PtCOCl2 (P42/m): theory against experiment

### Volume
| source | value | notes |
|---|---|---|
| r2SCAN+rVV10 | 20.8 Å³/atom | calculated |
| r2SCAN+D4 | 21.65 Å³/atom | calculated |
| lab | 22.04 Å³/atom | diffraction |